DFT results

With evGW0@r2SCAN, we obtain for cubic spinel CdIn₂O₄ a calculated widest gap near the Fermi level of 2.275 eV and a calculated gap between filled and empty levels of 2.275 eV.
Calculations on the Se_Te defect (site 4 of 4) in NbMo₂ReTe₈ in Pmm2 (1/32 substitution) with DFT-HSE06 yield a calculated widest gap near the Fermi level of 1.033 eV and a calculated gap between filled and empty levels of 1.033 eV.
With r2SCAN0, we obtain for the neutral v_W defect (site 4 of 4) in W₄MoS₁₀ in R3m (45-atom supercell) a calculated widest gap near the Fermi level of 1.158 eV and a calculated gap between filled and empty levels of 1.158 eV.
With DFT (LDA), we obtain for perovskite CsCdF₃ a calculated widest gap near the Fermi level of 3.001 eV and a calculated gap between filled and empty levels of 3.001 eV.
Calculations on CdAt₃ in C2 with HISS yield a calculated widest gap near the Fermi level of 2.609 eV and a calculated gap between filled and empty levels of 2.609 eV.
Calculations on Hf4ZrS10 in P-3m1 with r2SCAN+D3(BJ)-ATM yield a calculated widest gap near the Fermi level of 1.245 eV and a calculated gap between filled and empty levels of 1.245 eV.
Calculations on the neutral Sn_Pb defect (site 1 of 2) in Pb₄SnS₅ in C2/m (30-atom supercell) with r2SCAN0 yield a calculated widest gap near the Fermi level of 1.251 eV and a calculated gap between filled and empty levels of 1.251 eV. In the lab, undoped Pb0.8Sn0.2S (alloy, Pnma) shows a band gap of 1.22 eV (295 K, diffuse reflectance).
With DFT-HSE06, we obtain for Zr substituting for Ag in Ag2CO3 in P21/m (1 in 12) a calculated widest gap near the Fermi level of 0.513 eV and a calculated gap between filled and empty levels of 0.000 eV. Experiment gives undoped Ag2CO3 (monoclinic, P21/m) a band gap of 2.5 eV.